r2SCAN+SOC gives Co₂Si₂TaTi [Amm2] (-2.4% biaxial strain in the (010) plane) a mean atomic volume of 12.8 A^3/atom. DFT (PBEsol) gives NiPd₄ [I4/mmm] (+1% uniaxial strain along [110]) a mean atomic volume of 13.8 A^3/atom. GFN1-xTB (tight binding) predicts that GaAl4As5 [Cm] has a mean atomic volume of 22.1 A^3/atom. DFT-LDA predicts that AgAl₄Ca [F-43m] has a mean atomic volume of 18.6 A^3/atom. PET-OMat-S (machine-learned potential) predicts that AlCo₂Cu [I4/mmm] has a mean atomic volume of 11.6 A^3/atom. PET-OMat-S (machine-learned potential) gives AuGa₂La₃ [P4/mmm] (-1.5% biaxial strain in the (001) plane) a mean atomic volume of 26.6 A^3/atom. AM05 gives BLuPtRh₂ [P4/mmm] a mean atomic volume of 14.3 A^3/atom. In experiments on unstrained AlO3Sc (Pnma), the volume is 9.30 Å³/atom (283 K, diffraction). r2SCAN+D3(BJ)-ATM predicts that AlO₃Sc [P2₁/m] (+3% biaxial strain in the (100) plane) has a mean atomic volume of 12.1 A^3/atom. DFT (PBEsol) predicts that Ti4FeZn [P4/mmm] has a mean atomic volume of 14.7 A^3/atom. HSE06+D3(BJ) gives AsP₃Te₆ [Pm] (remark: doubtful: the cells may differ in a second way, such as a distortion that only some of them made, so their differences needn't come from the stated change) a mean atomic volume of 24.7 A^3/atom. SevenNet-0 (machine-learned potential) predicts that IrRu₂W [P4/mmm] has a mean atomic volume of 14.6 A^3/atom. DFT (PBEsol) predicts that ordered SnSe₀.₅S₀.₅ [Cm] has a mean atomic volume of 30.2 A^3/atom. PET-OMat-S+D3(BJ) (machine-learned potential) predicts that AlBaGaSe₄ [Ama2] (-3% uniaxial strain along [001]) has a mean atomic volume of 28.1 A^3/atom. DFT (r2SCAN) predicts that ordered AlP₀.₆As₀.₄ [I-4m2] has a mean atomic volume of 21.4 A^3/atom. r2SCAN+SOC predicts that Ge₃RhSr [I4mm] has a mean atomic volume of 20.1 A^3/atom. DFT (r2SCAN) gives MnOSn₃ [Pm-3m] a mean atomic volume of 21.0 A^3/atom. DFT (PBEsol) predicts that As₂AuLi [C2/m] has a mean atomic volume of 20.2 A^3/atom. DFT-LDA gives GaHfIr₂ [I4/mmm] a mean atomic volume of 15.1 A^3/atom. hybrid DFT (HSE06) gives HgNi₂Pt₈Zn [I4/mmm] a mean atomic volume of 14.9 A^3/atom. r2SCAN+D3(BJ) predicts that Bi4SOSe2Cl4 [Cm] (+3% uniaxial strain along [001]) has a mean atomic volume of 27.5 A^3/atom. DFT (r2SCAN) predicts that O₅SrTeZn [C2/c] has a mean atomic volume of 13.6 A^3/atom. DFT (r2SCAN) predicts that BaClLaO₂ [P4mm] has a mean atomic volume of 25.7 A^3/atom. Experiment gives HSi (P-3m1) a volume of 17.15 Å³/atom (diffraction). rev-vdW-DF2 gives HSi [P-3m1] a mean atomic volume of 16.2 A^3/atom. SevenNet-0 (machine-learned potential) gives Rh₃Ru [P-6m2] a mean atomic volume of 14.3 A^3/atom.